{"formula": "BiMgNbO6", "sg": "P-421m, No. 113", "xc": "r2SCAN meta-GGA", "formation energy [eV/atom]": -2.16}
{"formula": "wurtzite-stannite Cu2ZnSiSe4", "xc": "HSE06 with spin-orbit coupling", "difference between the direct and fundamental band gaps (HSE06+SOC) [eV]": 0.00, "Eg(HSE06) − Eg(HSE06+SOC) [eV]": 0.04}
{"formula": "Ba4Lu3HO7I2", "sg": "I4mm", "xc": "HSEsol", "magnetization M [μ_B/atom]": 0.00}
{"formula": "CoTi2Ta3O12", "sg": "Cmm2, No. 35", "xc": "r2SCAN meta-GGA", "magnetization M [μ_B/atom]": 0.00}
{"formula": "YFe2Ga2B", "sg": "P4/mmm, No. 123", "xc": "r2SCAN meta-GGA", "formation energy [eV/atom]": -0.39}
{"formula": "Cs2K2MgIn2As4", "sg": "C2/m", "xc": "r²SCAN+rVV10", "formation energy [eV/atom]": -0.68}
{"formula": "CsCuTeS7", "sg": "P21, No. 4", "xc": "r²SCAN+rVV10", "⟨γ⟩_Wulff [J/m²]": 0.16, "flatness of the equilibrium crystal shape": 1.1}
{"formula": "spinel CdAl2O4", "sg": "Fd-3m", "xc": "r2SCAN meta-GGA", "formation energy [eV/atom]": -2.71, "experiment": "formation enthalpy -1917 kJ/mol (298 K, Kubaschewski's thermochemical tables)"}